Calculated properties

Calculations on Ba2ZnN2 (I4/mmm) with DFT-PBEsol yield a volume of 22.2 Å³ per atom. As measured, Ba2ZnN2 (I4/mmm) has a volume of 22.51 Å³/atom (diffraction). With PET-OMAD-S (machine-learned potential), we obtain for HfTiCN (R-3m, No. 166) a volume of 10.7 Å³ per atom.